Computed values

Task: estimate the DFT (r2SCAN) result for Mn$_2$Ge (P6$_3$/mmc).
Answer: cell volume per atom 14.8 Å^3/atom

Q: What does r2SCAN+rVV10 give for RbDy$_2$Ag$_3$Te$_5$ (Cmcm)?
A: The cell volume per atom is 30.0 Å^3/atom.
When it is measured, the volume is 30.39 Å³/atom (293 K, diffraction).